Simulation summary

PtRh (P4/mmm); PBEsol; ρλ along the c-axis 3.098 10⁻¹⁶ Ω m²
wurtzite BeO (P63mc); HISS+SOC; atomic volume 6.8 Å³/atom [lab value: volume 6.90 Å³/atom (diffraction)]
Al3InSb4 (P-43m), at 3 GPa; mBEEF; calculated lowest direct band-gap energy E_dir 1.248 eV
AgBaCuSr (F-43m); r²SCAN; crystal density 5.434 g cm⁻³; mean nearest-neighbour (NN) spacing 3.401 Å; lattice parameter a 7.854 Å; ⟨d⟩ from the Cu site to its 8 NNs 3.401 Å
F6In2Zr (C2/m), +2% uniaxial strain along [100]; r²SCAN; lattice parameter a 7.009 Å; unit-cell parameter b 7.652 Å; cell parameter along the c axis 7.028 Å; crystal density 4.100 g cm⁻³; mean nearest-neighbour (NN) spacing 2.129 Å; d_min(In–first shell) 2.516 Å
Ba2FHI2 (P-4m2); PBEsol (remark: doubtful); mh* (harmonic average over directions) 1.994 m_e
ClN2Na2 (C2/m); vdW-DF3-opt2; atomic volume 16.8 Å³/atom
Ag2Al4Cu (P4/mmm); PBEsol (remark: without LO-TO splitting); ω_max(Γ) 296 1/cm
Al5As4Sb (I-4m2), +0.5% uniaxial strain along [001]; r²SCAN; mean strain normal to the load axis -0.157 %
Ti2W5 (R-3m); PET-MAD-S 1.6 (machine-learned potential); K0 205 GPa
In3Ga2As5 (R3m); HISS; calculated energy band gap 0.68 eV
scheelite-type CaMoO4 (I41/a), +1% biaxial strain in the (001) plane; RS-DDH; calculated lowest direct band-gap energy E_dir 5.817 eV [lab value: unstrained CaMoO4 (I41/a): band gap 3.87 eV (powder, optical band gap)]
chalcopyrite ZnSiAs2 (I-42d); r²SCAN; lowest zone-center optical phonon frequency (negative if imaginary) 81.22 1/cm; mean κ_lat (T = 300 K) 21.70 W/(m·K); lattice thermal conductivity perpendicular to the c axis at 300 K 21.91 W/(m·K); c-axis lattice thermal conductivity at 300 K 21.27 W/(m·K); directionally averaged lattice thermal conductivity at 300 K without isotope scattering 22.58 W/(m·K) [lab value: thermal conductivity 14 W/(m K) (300 K), thermal conductivity 0.14 W/(cm K) (300 K)]
Ag2AuIn (P4/mmm); HSE06; lowest zone-center optical phonon frequency (negative if imaginary) 71.77 1/cm
AlAs3Ga3N (Amm2); r²SCAN; crystal density 5.009 g cm⁻³; mean nearest-neighbour (NN) spacing 2.216 Å; lattice parameter a 3.822 Å; unit-cell parameter b 7.642 Å; cell parameter along the c axis 10.78 Å; ⟨d⟩ from the N site to its 4 NNs 2.127 Å
Cu5Nb (F-43m), at 6 GPa; PBEsol; lowest zone-center optical phonon frequency (negative if imaginary) 88.24 1/cm
C4Co4LuY3 (I-42m); r²SCAN; DOS near EF (about ±0.4 eV) 0.463 states/eV per atom; spin polarization near the Fermi level -23.21 %; highest Γ-point phonon frequency of the simulation cell 835.7 1/cm; maximum local spin moment 1.162 μB; enthalpy of mixing ΔH_mix from the P42/mmc end members YCoC and LuCoC 2.125 meV per atom
L12 VNi3 (Pm-3m); r²SCAN; atomic volume 11.0 Å³/atom [lab value: VNi3 (I4/mmm): volume 11.14 Å³/atom (diffraction)]
Hf2MnRh (P4/mmm), +1.6% uniaxial strain along [110]; PBEsol (remark: without LO-TO splitting); ω_max(Γ) 238 1/cm
zinc-blende GaN (F-43m), at 3 GPa; PBEsol; VRH Poisson's ratio 0.274; aggregate compressional wave velocity VP 7.446 km s⁻¹; isotropic aggregate VS 4.157 km s⁻¹; elastic Debye temperature θD 616.1 K [lab value: GaN (P63mc) at ambient pressure: longitudinal speed of sound 7.799 km/s (single crystal, average of measured single-crystal elastic constants), transverse speed of sound 4.444 km/s (single crystal, average of measured single-crystal elastic constants); GaN (wurtzite, P63mc) at ambient pressure: Poisson's ratio 0.23, Debye temperature 600 K]
Ga2At3 (I41/amd), +0.75% biaxial strain in the (110) plane; HSE06; calculated energy band gap 0.00 eV
AgF6K (R-3m), at 1.5 GPa; PET-OMat-S (machine-learned potential); atomic volume 15.1 Å³/atom
AgCd (P4/mmm); HSE06; DOS near EF (about ±0.2 eV) 0.229 states/eV per atom; average electron speed at the Fermi level 16.98 10⁵ m/s
Au4MnZr (C2/m); HSE06; heat of formation -0.49 eV per atom
cristobalite-type NOP (I212121), -2% biaxial strain in the (010) plane; v2-sregTM; calculated energy band gap 5.25 eV
BaNb2O6Sr (Fm-3m); rSCAN; heat of formation -3.06 eV per atom
Cd4Zn3S6Se (R3m), at 4 GPa; vdW-DF2; atomic volume 24.0 Å³/atom
AlCs2H5 (P4/mmm); PBEsol; K0 20 GPa
antiperovskite Mn4N, at 3 GPa; r²SCAN; lowest zone-center optical phonon frequency (negative if imaginary) 182.8 1/cm
Mo2Si6V (C222); r²SCAN; electron-phonon resistivity at 300 K 36.9 μΩ·cm
BaNO2Ta (P4mm); mBJ; average electron effective mass 0.63 m_e
O5P2Rb2S (Imm2); LDA (remark: doubtful: it includes the strain energy of another functional's geometry); heat of formation -2.11 eV per atom